Simulation summary

PdSi2 (P6_3/mmc) by PET-OMat-S (machine-learned potential) => enthalpy of formation 0.13 eV/atom
SnGeS2 (Pmc21) by MS2 => electron effective mass 0.33 m_0
Pb2ScSbO6 (P4/mmm), +2.4% biaxial strain in the (100) plane by DFT-PBE => electron effective mass 0.34 m_0
zinc-blende CdSe (F-43m) by LAK => shear modulus (VRH average) 17.54 GPa, Hill-averaged Young's modulus 45.96 GPa, elastic stiffness constant C11 52.71 GPa, elastic stiffness constant C12 34.24 GPa, elastic stiffness constant C44 26.91 GPa [observed: CdSe (F-43m): Young's modulus = 53 GPa (film, on GaSb (211)B substrate, nanoindentation); CdSe (P63mc): shear modulus = 15 GPa (polycrystal, 298 K)]
Ga4SiO8 (C2/m), at 1.5 GPa by CHGNet 0.3.0 (machine-learned potential) => volume 10.8 Å³/atom
MnCoFe2 (C2/m), +3.38% shear strain between [100] and [010] by PET-OMat-S (machine-learned potential) => strain energy per atom 2.156 meV atom⁻¹, shear stress σs 1.837 GPa
AlFe2B2 (Cmmm) by DFT-PBEsol => average DOS within approximately ±0.2 eV of the Fermi level 0.505 states/eV per atom, spin polarization ratio near the Fermi energy -10.86 %, largest local magnetic moment (spin contribution) 1.208 μ_B, orientationally averaged unscreened plasma frequency 3.850 eV, product of resistivity and electron mean free path, averaged over directions 12.01 10⁻¹⁶ Ω m² [observed: ordered moment = 1.3 μB (for Fe, 8 K, neutron powder diffraction)]
GeGa2Te4, sheet by MACE-MPA-0 (machine-learned potential) (remark: without LO-TO splitting) => top zone-centre optical mode 184 cm^-1
AlRuLa2O6 (P4/mmm), at 4 GPa by DFT-PBEsol => average DOS within approximately ±0.2 eV of the Fermi level 0.285 states/eV per atom, spin polarization ratio near the Fermi energy 1.45 %
ZrGeO4 (I-4m2), +4.5% biaxial strain in the (110) plane by revPBE => calculated Eg 2.88 eV
Ta2WMo2 (I4mm), +1.5% biaxial strain in the (001) plane, other dimensions held by DFT-PBEsol => average nearest-neighbor distance ⟨dNN⟩ 2.758 angstrom, minimum first-shell distance around W 2.731 angstrom, first-shell W bond distance (max.) 3.247 angstrom
KMnH3 (Pm-3m), spins ferromagnetic by DFT (LDA) (remark: doubtful) => average DOS within approximately ±0.4 eV of the Fermi level 0.504 states/eV per atom, spin polarization ratio near the Fermi energy -68.03 %
Cd2SSe (R3m) by DFT-PBE => calculated Eg^dir 0.588 eV
rock salt GeTe by DFT-PBEsol => volume 25.7 Å³/atom [observed: volume = 27.16 Å³/atom (diffraction)]
rock salt BaSe (Fm-3m), +1.6% biaxial strain in the (001) plane by rev-vdW-DF2 => calculated Eg^dir 2.087 eV [observed: unstrained BaSe (NaCl type, Fm-3m): smallest direct gap = 3.66 eV (single crystal, 2 K, direct gap at X point)]
ZnCaAsI (Pmm2) by MACE-MPA-0 (machine-learned potential) (remark: without LO-TO splitting) => top zone-centre optical mode 270 cm^-1
GeSb2SeTe3, sheet, +1% biaxial strain in its plane by DFT-PBE (remark: doubtful) => ionization potential (IP) 4.54 eV
La4BiSb (Cmcm) by SevenNet-l3i5 (machine-learned potential) => enthalpy of formation -0.84 eV/atom
MnS2 (Fd-3m), spins ferromagnetic by DFT-PBEsol => average DOS within approximately ±0.4 eV of the Fermi level 0.407 states/eV per atom, spin polarization ratio near the Fermi energy -10.06 %, largest local magnetic moment (spin contribution) 2.725 μ_B [observed: MnS2 (Pa-3): ordered moment = 5 μB (for Mn, 4.2 K)]
SnNi2Li2O6 (Cmce) by PBE+U => a 8.825 angstrom, lattice parameter b 5.319 angstrom, length of lattice vector c 10.08 angstrom
HfPtSe4 (P2/m), -1.6% biaxial strain in the (100) plane by PBE+D3(BJ) => first-shell Pt bond distance (max.) 2.583 angstrom, strain component in the direction normal to (100) 1.424 %
Pt4SSe5Te2 (P3m1) by PBE+D3(BJ) => volume 20.3 Å³/atom
NbVSi2 (Pmmm) by optB88-vdW => enthalpy of formation -0.20 eV/atom
AuNi (C2/m) by DFT-PBEsol => volume 13.7 Å³/atom
Ga5Sb4Bi (R3m) by DFT-PBE => volume 30.7 Å³/atom
ScBiMn2O6 (R3), +2.4% uniaxial strain along [0001] by DFT-PBE => largest local magnetic moment (spin contribution) 3.516 μ_B
GeSi5N8 (I-4), +3% biaxial strain in the (100) plane by HSE06@PBE => calculated Eg 4.94 eV
PbHgNa2Li4 (P4/mmm) by SCAN => volume 20.3 Å³/atom
Ta2RuCu (P4mm) by DFT-PBE => average DOS within approximately ±0.2 eV of the Fermi level 0.480 states/eV per atom, average band velocity magnitude at EF 3.967 10⁵ m/s
SnO2 (P4_2/nmc) by DFT-PBE (remark: doubtful) => frequency of the lowest Γ-point optical mode (negative values denote imaginary frequencies) 35.26 cm^-1
SnCdS3 (R3m), +3% uniaxial strain along [1-100], other dimensions held by PBE+D3(BJ) => average DOS within approximately ±0.2 eV of the Fermi level 0.207 states/eV per atom, strain energy per atom 3.814 meV atom⁻¹, uniaxial stress σ (positive in tension) 2.163 GPa
GeZn3O4 (P3m1) by DFT-PBE => density ρ 5.154 g cm⁻³, average nearest-neighbor distance ⟨dNN⟩ 2.017 angstrom, a 3.309 angstrom, length of lattice vector c 11.31 angstrom, avg. NN distance at the Ge site (4 neighbors) 2.238 angstrom